Simulation summary

When Pb2GeSn (P-6m2) is calculated with PBEsol, the formation energy per atom is 0.25 eV atom⁻¹.
We ran MACE-MPA-0+D3(BJ) (machine-learned potential) on SnGeSi2O8 (Pmmm) (under uniaxial strain of +0.8% in the [010] direction) and found that its E_strained − E_unstrained is 0.871 meV/atom and its σ (uniaxial, tension positive) is 3.631 GPa.
When TaCrC2 (P4/mmm) (at 5 GPa) is calculated with PBEsol, the magnetic moment is 0.45 μB/atom.
When β-silicon nitride (+2% (11-20) biaxial strain) is calculated with LDA, the calculated Eg (direct) is 3.984 eV. In the lab, unstrained Si3N4 (cubic spinel, Fd-3m) shows a band gap of 4.8 eV (powder, soft X-ray absorption and emission spectroscopy).
We ran PBE on GeSi3 (P2/m) (under uniaxial strain of +1% in the [100] direction) and found that its min. optical phonon freq. at Γ (imag. as negative) is 76.93 cm^-1.
We ran rVV10 on bulk Janus 3R-MoSSe and found that its formation energy per atom is -0.78 eV atom⁻¹.
When rock salt tin monosulfide is calculated with PBEsol, the mean atomic volume is 23.6 Å³/atom. In the lab, it shows a volume of 24.39 Å³/atom (diffraction).
When rubidium fluoride (Fm-3m) (ε = +2% along [110], all other strain components zero) is calculated with LDA (remark: without LO-TO splitting), the ω_max(Γ) is 176 cm^-1. In the lab, unstrained RbF (Fm-3m) shows a highest zone-centre phonon of 156 cm⁻¹ (far-infrared reflection).
When CuSn3O4 (P4mm) is calculated with rev-vdW-DF2, the mean atomic volume is 16.8 Å³/atom.
When Y2Ni3SbCl (R3m) is calculated with MS2 (remark: doubtful: it includes the strain energy of another functional's geometry), the formation energy per atom is -0.48 eV atom⁻¹.
We ran PBE on zinc-blende CdS (F-43m) (+1.5% biaxial strain in the (110) plane, other dimensions held) and found that its effective mass of electrons is 0.12 m₀. In experiments on unstrained CdS (wurtzite, P63mc), the electron mass is 0.205 m_e (single crystal, exciton magneto-absorption).
We ran GFN1-xTB (tight binding) on platinum and found that its mean atomic volume is 17.3 Å³/atom. In experiments on it, the volume is 15.08 Å³/atom (diffraction).
When MoV3O8 (C2/m) (+0.75% (001) biaxial strain) is calculated with HSE06, the maximum site-projected spin moment is 1.382 μB.
When La3Ru8B6 (Fmmm) ([100], [001] shear strain component = +1.8%) is calculated with r²SCAN, the ⟨dNN⟩ is 2.320 angstrom, the shortest center-to-vertex distance in the La coordination polyhedron is 3.056 angstrom and the distance from La to its farthest first-shell neighbor is 3.734 angstrom.
When InGaSeTe (P-3m1) is calculated with PBE+D3(BJ), the isotropic shear modulus μ (Hill approximation) is 15.72 GPa, the Young's modulus E in the Hill approximation is 39.61 GPa, the elastic stiffness constant C11 is 63.41 GPa, the elastic stiffness constant C12 is 19.40 GPa, the elastic stiffness constant C13 is 12.20 GPa and the elastic stiffness constant C33 is 40.60 GPa.
We ran HSE06 on SnMoS4 (Imma) and found that its calculated electronic band gap is 0.00 eV.